{"formula": "Pt2Se3Te", "sg": "P2/m", "case": "sheet, 1 layer", "xc": "DFT-r2SCAN", "ionization energy [eV]": 5.45}
{"formula": "Ba2Cu4GeSb3", "sg": "C222", "case": "Bi substituting for Sb (4-fold site), 1 in 9", "xc": "DFT-r2SCAN", "cell parameter a [Å]": 6.518, "lattice constant b [Å]": 6.519, "lattice constant c [Å]": 10.75, "average distance from the dopant site to its 4 nearest neighbors [Å]": 2.722, "ΔV/V (per-atom volumes) [%]": 0.725}
{"formula": "Ti2Cr2C3", "sg": "C2/m", "case": "(001) surface, 9.6 Å film", "xc": "DFT (LDA)", "remark": "doubtful: the result may owe much to the strain of another method's geometry", "work function φ [eV]": 3.81}
{"formula": "V2AlN", "sg": "P6_3/mmc, No. 194", "case": "neutral aluminum monovacancy, 32-atom cell", "xc": "DFT-r2SCAN", "electronic DOS in a window of about ±0.4 eV centered on the Fermi energy [states/eV per atom]": 0.662}
{"formula": "RhPt2Bi4", "sg": "C2/m, No. 12", "case": "(001) slab, 6.1 Å film", "xc": "PET-MAD-S 1.6 (machine-learned potential)", "surface energy γ [J m-2]": 0.78}
{"formula": "chalcopyrite CdGeAs2", "sg": "I-42d", "case": "Mn substituting for Cd, 1 in 8", "xc": "DFT-HSE06", "calculated widest DOS gap near the Fermi level EF [eV]": 0.473, "calculated HOMO-LUMO gap [eV]": 0.473, "total spin magnetic moment of the cell [Bohr magnetons]": 5, "highest spin moment of any atom [Bohr magnetons]": 4.418, "expt.": "undoped CdGeAs2 (I-42d): band gap = 0.53 eV"}
{"formula": "Sr6In2NF", "sg": "Fm-3m", "case": "Sn substituting for In, 1 in 8", "xc": "DFT-HSE06", "remark": "doubtful: it includes the strain energy of another functional's geometry", "ΔE_sub [eV]": -1.07}
{"formula": "LaOH", "sg": "R-3m, No. 166", "case": "(11-20) slab, 10.0 Å film", "xc": "optB86b-vdW", "calculated band gap [eV]": 2.41}
{"formula": "MoSi5C6", "sg": "P3m1", "xc": "DFT-r2SCAN", "cell parameter a [Å]": 3.090, "lattice constant c [Å]": 15.61}
{"formula": "Bi2Pd", "sg": "Fm-3m, No. 225", "case": "(110) slab, 9.5 Å film", "xc": "MGGAC", "work function φ [eV]": 4.30}
{"formula": "Pu2Pt", "sg": "Pnma, No. 62", "case": "(001) slab, 9.2 Å film", "xc": "DFT-PBEsol", "work function φ [eV]": 3.07}
{"formula": "LuCuSi", "sg": "P63/mmc", "xc": "N12", "remark": "doubtful: it includes the strain energy of another functional's geometry", "ΔEf [eV atom⁻¹]": -0.73}